{"formula": "RhCuAl", "sg": "P3m1", "case": "at 9 GPa", "xc": "r²SCAN", "a-axis lattice constant [Å]": 2.718, "c-axis length [Å]": 5.972, "crystal density [g cm⁻³]": 8.408, "average nearest-neighbor distance [Å]": 2.490, "mean distance between the rhodium site and the 12 closest atoms [Å]": 2.634}
{"formula": "ordered Sc₀.₄In₀.₂Al₀.₄N", "sg": "R3m, No. 160", "xc": "GGA-PBEsol", "a-axis lattice constant [Å]": 3.078, "c-axis length [Å]": 37.70, "crystal density [g cm⁻³]": 5.296, "average nearest-neighbor distance [Å]": 2.153}
{"formula": "COV₂", "sg": "R-3m, No. 166", "xc": "GGA-PBEsol", "a-axis lattice constant [Å]": 2.925, "c-axis length [Å]": 14.59, "crystal density [g cm⁻³]": 5.985, "average nearest-neighbor distance [Å]": 2.033, "minimum first-shell distance around O [Å]": 2.193, "d_max from O to its first coordination shell [Å]": 2.193}
{"formula": "SnGeO4", "sg": "Pmn21", "xc": "GGA-PBEsol", "a-axis lattice constant [Å]": 3.066, "cell length b [Å]": 9.232, "c-axis length [Å]": 4.575, "crystal density [g cm⁻³]": 6.548, "average nearest-neighbor distance [Å]": 1.941}
{"formula": "ordered Sn₀.₂₅Si₀.₇₅", "sg": "P-4m2, No. 115", "xc": "GGA-PBEsol", "a-axis lattice constant [Å]": 4.024, "c-axis length [Å]": 5.737, "crystal density [g cm⁻³]": 3.627, "average nearest-neighbor distance [Å]": 2.432}
{"formula": "Ge₃Ni₂Pt₄", "sg": "Amm2, No. 38", "case": "uniaxially strained by +1% along [001]", "xc": "GGA-PBEsol", "a-axis lattice constant [Å]": 3.229, "cell length b [Å]": 11.73, "c-axis length [Å]": 6.786, "crystal density [g cm⁻³]": 14.41, "average nearest-neighbor distance [Å]": 2.450, "minimum first-shell distance around Ge [Å]": 2.374}
{"formula": "GeO₆Sr₂Zr", "sg": "Fm-3m, No. 225", "xc": "GGA-PBEsol", "a-axis lattice constant [Å]": 7.914, "crystal density [g cm⁻³]": 5.830, "average nearest-neighbor distance [Å]": 2.093}
{"formula": "As₂GaIn₂P", "sg": "Imm2, No. 44", "xc": "GGA-PBE", "a-axis lattice constant [Å]": 4.196, "cell length b [Å]": 12.67, "c-axis length [Å]": 5.975, "crystal density [g cm⁻³]": 5.022, "average nearest-neighbor distance [Å]": 2.512}
{"formula": "double perovskite BYNO", "case": "under biaxial strain of +1% in the (111) plane", "xc": "GGA-PBE", "a-axis lattice constant [Å]": 8.542, "crystal density [g cm⁻³]": 5.889, "average nearest-neighbor distance [Å]": 2.231, "minimum first-shell distance around Nb [Å]": 2.014, "d_max from Nb to its first coordination shell [Å]": 2.014, "relative change in the (111) interplanar spacing [%]": -0.806, "observed": "unstrained Ba2YNbO6 (Fm-3m): a = 8.436 Å, density = 6.11 g/cm³"}
{"formula": "AlGa₂P₃", "sg": "Cmc2₁, No. 36", "xc": "GGA-PBEsol", "a-axis lattice constant [Å]": 3.843, "cell length b [Å]": 19.95, "c-axis length [Å]": 6.326, "crystal density [g cm⁻³]": 3.552, "average nearest-neighbor distance [Å]": 2.354, "minimum first-shell distance around Ga [Å]": 2.350}
{"formula": "BrIPb", "sg": "R3m, No. 160", "case": "under biaxial strain of +2.4% in the (0001) plane", "xc": "rev-vdW-DF2", "a-axis lattice constant [Å]": 4.604, "c-axis length [Å]": 19.49, "crystal density [g cm⁻³]": 5.764, "average nearest-neighbor distance [Å]": 3.140, "minimum first-shell distance around Br [Å]": 3.082, "d_max from Br to its first coordination shell [Å]": 3.082}
{"formula": "LiAgSe", "sg": "P4/nmm", "case": "-2% biaxial strain in the (001) plane", "xc": "GGA-PBEsol", "a-axis lattice constant [Å]": 3.903}
{"formula": "Ba₂IrO₆Sr", "sg": "Fm-3m, No. 225", "xc": "GGA-PBEsol", "remark": "not the ground state", "a-axis lattice constant [Å]": 8.525, "crystal density [g cm⁻³]": 6.973, "average nearest-neighbor distance [Å]": 2.181}
{"formula": "GaP₆Sb", "sg": "R3m, No. 160", "case": "under biaxial strain of -2% in the (0001) plane", "xc": "GGA-PBEsol", "a-axis lattice constant [Å]": 7.122, "c-axis length [Å]": 10.11, "crystal density [g cm⁻³]": 4.234, "average nearest-neighbor distance [Å]": 2.301, "minimum first-shell distance around Sb [Å]": 2.569, "d_max from Sb to its first coordination shell [Å]": 2.804}
{"formula": "ordered Sc₀.₈Ga₀.₂N", "sg": "C2/m, No. 12", "xc": "GGA-PBE", "a-axis lattice constant [Å]": 10.46, "cell length b [Å]": 3.167, "c-axis length [Å]": 7.738, "crystal density [g cm⁻³]": 4.726, "average nearest-neighbor distance [Å]": 2.220, "conventional unit-cell parameter β [deg]": 118.8}
{"formula": "Mo3ReS8", "sg": "P-6m2", "case": "at 1.5 GPa", "xc": "PBE+D3(BJ)", "a-axis lattice constant [Å]": 3.129, "c-axis length [Å]": 23.59, "crystal density [g cm⁻³]": 6.063, "average nearest-neighbor distance [Å]": 2.394, "minimum first-shell distance around Re [Å]": 2.393, "d_max from Re to its first coordination shell [Å]": 2.393}
{"formula": "FeLiY", "sg": "Pnma, No. 62", "xc": "GGA-PBE", "a-axis lattice constant [Å]": 7.213, "cell length b [Å]": 3.986, "c-axis length [Å]": 16.28}
{"formula": "ordered W₀.₅Mo₀.₅GeSi", "sg": "C2/m, No. 12", "case": "under biaxial strain of +1.5% in the (010) plane", "xc": "GGA-PBEsol", "a-axis lattice constant [Å]": 8.752, "cell length b [Å]": 3.229, "c-axis length [Å]": 6.608, "crystal density [g cm⁻³]": 9.231, "average nearest-neighbor distance [Å]": 2.651, "minimum first-shell distance around Mo [Å]": 2.677}
{"formula": "AsITa", "sg": "P-6m2, No. 187", "xc": "PBE+D3(BJ)", "a-axis lattice constant [Å]": 3.538, "c-axis length [Å]": 12.39, "crystal density [g cm⁻³]": 9.465, "average nearest-neighbor distance [Å]": 2.711}
{"formula": "CrMoNi₂", "sg": "P4/mmm, No. 123", "case": "under biaxial strain of +1.2% in the (001) plane", "xc": "GGA-PBE", "remark": "doubtful", "a-axis lattice constant [Å]": 2.581, "c-axis length [Å]": 7.410, "crystal density [g cm⁻³]": 8.923, "average nearest-neighbor distance [Å]": 2.526, "minimum first-shell distance around Mo [Å]": 2.581, "d_max from Mo to its first coordination shell [Å]": 2.698}
{"formula": "Cu₅Gd", "sg": "P6/mmm, No. 191", "case": "uniaxially strained by +1% along [11-20]", "xc": "GGA-PBEsol", "a-axis lattice constant [Å]": 4.986, "c-axis length [Å]": 4.012, "crystal density [g cm⁻³]": 9.069, "average nearest-neighbor distance [Å]": 2.536, "minimum first-shell distance around Cu [Å]": 2.464, "d_max from Cu to its first coordination shell [Å]": 2.519, "observed": "unstrained Cu5Gd (P6/mmm): a = 5.01, c = 4.12 Å (diffraction)"}
{"formula": "ordered In₀.₅Ga₀.₅Se", "sg": "P6₃mc, No. 186", "case": "under biaxial strain of -1.5% in the (0001) plane", "xc": "PBE+D3(BJ)", "a-axis lattice constant [Å]": 3.831, "c-axis length [Å]": 16.52, "crystal density [g cm⁻³]": 5.416, "average nearest-neighbor distance [Å]": 2.557, "minimum first-shell distance around Ga [Å]": 2.500, "d_max from Ga to its first coordination shell [Å]": 2.613}
{"formula": "HfO₄V", "sg": "P-4m2, No. 115", "xc": "r²SCAN", "a-axis lattice constant [Å]": 3.449, "c-axis length [Å]": 5.119, "crystal density [g cm⁻³]": 8.003, "average nearest-neighbor distance [Å]": 1.969}
{"formula": "C₂CrN₂W₃", "sg": "Fmm2, No. 42", "case": "under biaxial strain of +2.4% in the (001) plane", "xc": "GGA-PBEsol", "a-axis lattice constant [Å]": 5.675, "cell length b [Å]": 5.802, "c-axis length [Å]": 9.727, "crystal density [g cm⁻³]": 13.59, "average nearest-neighbor distance [Å]": 2.157, "minimum first-shell distance around N [Å]": 2.157}
{"formula": "GaPbTi₆", "sg": "P-6m2, No. 187", "case": "under an applied pressure of 4 GPa", "xc": "GGA-PBE", "a-axis lattice constant [Å]": 5.782, "c-axis length [Å]": 4.690, "crystal density [g cm⁻³]": 6.898, "average nearest-neighbor distance [Å]": 2.856, "minimum first-shell distance around Ga [Å]": 2.869, "d_max from Ga to its first coordination shell [Å]": 2.891}
{"formula": "η-CFe₆W₆", "xc": "GGA-PBE", "a-axis lattice constant [Å]": 10.90, "observed": "a = 10.934 Å (eta (filled Ti2Ni type))"}
{"formula": "FeNiO₂", "sg": "C2/m, No. 12", "case": "uniaxially strained by +0.5% along [010]", "xc": "GGA-PBEsol", "a-axis lattice constant [Å]": 5.340, "cell length b [Å]": 2.855, "c-axis length [Å]": 4.984, "crystal density [g cm⁻³]": 6.692, "average nearest-neighbor distance [Å]": 2.058, "minimum first-shell distance around O [Å]": 2.050}
{"formula": "Hg₆SeTe₆Zn", "sg": "R3m, No. 160", "case": "uniaxially strained by +2% along [0001]", "xc": "GGA-PBEsol", "a-axis lattice constant [Å]": 4.500, "c-axis length [Å]": 79.27, "crystal density [g cm⁻³]": 7.573, "average nearest-neighbor distance [Å]": 2.768, "minimum first-shell distance around Zn [Å]": 2.652, "d_max from Zn to its first coordination shell [Å]": 2.664}
{"formula": "PdTaNbSe6", "sg": "Cm", "xc": "r2SCAN+rVV10", "a-axis lattice constant [Å]": 12.61, "cell length b [Å]": 3.382, "c-axis length [Å]": 10.48, "crystal density [g cm⁻³]": 7.084, "average nearest-neighbor distance [Å]": 2.527, "conventional unit-cell parameter β [deg]": 116.5}
{"formula": "Pt3NiAl4", "sg": "R3", "case": "+2.4% biaxial strain in the (0001) plane", "xc": "GGA-PBEsol", "a-axis lattice constant [Å]": 6.970, "c-axis length [Å]": 8.142, "crystal density [g cm⁻³]": 10.94, "average nearest-neighbor distance [Å]": 2.521, "minimum first-shell distance around Pt [Å]": 2.540, "d_max from Pt to its first coordination shell [Å]": 3.132}
{"formula": "InLiSe", "sg": "C2/m, No. 12", "case": "under an applied pressure of 4 GPa", "xc": "r²SCAN", "a-axis lattice constant [Å]": 6.350, "cell length b [Å]": 8.409, "c-axis length [Å]": 10.79, "crystal density [g cm⁻³]": 4.636, "average nearest-neighbor distance [Å]": 2.455, "Se-site bond distance averaged over the first neighbor shell [Å]": 2.414}
{"formula": "B₄LuMn₃O₁₂", "sg": "R32, No. 155", "xc": "PBE+U", "a-axis lattice constant [Å]": 9.616, "c-axis length [Å]": 7.723}